First-principles data

| Formula | Symmetry | Case | expt. | Theory | Remark | Result |
|---|---|---|---|---|---|---|
| BaSb2O6 | P-31m | - | volume 15.59 Å³/atom (294 K, diffraction) | r²SCAN | - | volume 16 Å³/atom |
| ZrTiN2S | P63mc | - | - | HSE | - | calculated band gap 0.9 eV |
| AgTiO2F | Ima2 | - | - | r²SCAN | - | enthalpy of formation -2.5 eV per atom |
| Zr5In7Ga5Sn3 | Cccm | - | - | r²SCAN | - | enthalpy of formation -0.4 eV per atom |
| CoAlF6 | Fm-3m | (211) surface | - | r²SCAN | - | surface energy per unit area 0.7 J/m² |
| Ca5LaCu16Al7 | P4/mmm | - | - | r²SCAN | the magnetic order is undecided | largest atomic magnetic moment 0.04 Bohr magnetons; μ0M 0.01 T; absolute spin polarisation at the Fermi level 3 % |
| NiMo2O7 | P-1 | (010) surface | - | HSE06, as a correction to r2SCAN+U+rVV10 | - | HSE06 ionization potential 9.73 eV; electron affinity χ of the lowest-energy surface calculated with HSE06 6.40 eV |
| NaSr4SnSe2S2 | Pmmn | - | - | HSE | - | calculated band gap 1.0 eV |
| CaPb(BO3)2 | R-3 | - | - | r²SCAN | - | crystal density 5.20 g/cc; energy relative to the most stable decomposition products -11 meV/atom; cohesive energy 5.79 eV per atom |
| Ag4PbHgZn4(AsO4)6 | C2 | - | - | r²SCAN | - | total magnetic moment per atom 0.0 μ_B/atom |
| scheelite-type BaMoO4 | I41/a | neutral O vacancy (V_O), oxygen-rich environment | - | r²SCAN | - | defect formation energy 5.3 eV |
| LuCu | Cmcm | (101) surface | - | r²SCAN | - | surface energy per unit area 1.3 J/m² |
| CsBa2Ta2O6(BO3) | P-421m | - | - | HSE | - | calculated min. direct gap 3.86 eV |
| HoAlTeO6 | P312 | - | - | HSE | 4f levels left out | calculated band gap 5.5 eV |
| CsRa2Nb3O10 | P4/mmm | - | - | r²SCAN | - | incompressibility 91 GPa |
| RuPd | P4/nmm | - | - | r²SCAN | - | total magnetic moment per atom 0.0 μ_B/atom |